DFT results

Q: What does LDA give for Ag2ZnSiSe2S2 (C2, monoclinic)?
A: The volume is 21.1 Å^3/atom.

Q: What does GGA-PBEsol give for KTaO3 (R-3)?
A: The volume is 15.1 Å^3/atom.
Measurements on KTaO3 (Pm-3m) find a volume of 12.69 Å³/atom (298 K, diffraction).

Task: estimate the GGA-PBEsol result for MnPbAl2 intermetallic (I4/mmm, tetragonal).
Answer: volume 17.8 Å^3/atom

Task: estimate the GGA-PBEsol result for HfPb2GeO8 (Imm2, orthorhombic).
Answer: volume 12.5 Å^3/atom

Q: What does r²SCAN give for K2MgH3F (Immm, orthorhombic) (biaxially strained by +2% in the (001) plane)?
A: The volume is 15.9 Å^3/atom.

Q: What does GGA-PBEsol give for Nb2Pt intermetallic (I4/mcm, tetragonal) (at p = 9 GPa)?
A: The volume is 16.7 Å^3/atom.

Q: What does rVV10 give for TiMoS3Se (P3m1) (+1.5% uniaxial strain along [11-20])?
A: The volume is 19.9 Å^3/atom.

Q: What does r²SCAN give for GaAlPN (P3m1, trigonal)?
A: The volume is 15.5 Å^3/atom.

Q: What does r²SCAN give for Cd3Se2Te (P3m1, trigonal)?
A: The volume is 30.9 Å^3/atom.

Q: What does r²SCAN give for ordered Sn0.5Ge0.5O2 (I-4m2, tetragonal) (biaxially strained by +1% in the (001) plane)?
A: The volume is 12.2 Å^3/atom.

Task: estimate the LDA result for PbHfO3 (R3m).
Answer: volume 13.6 Å^3/atom
In experiments on PbHfO3 (Pbam), the volume is 14.10 Å³/atom (100 K, diffraction).

Task: estimate the SCAN result for the ruthenium oxide RuO2 (Pa-3, cubic).
Answer: volume 9.4 Å^3/atom
In experiments on RuO2 (P42/mnm), the volume is 10.46 Å³/atom (diffraction).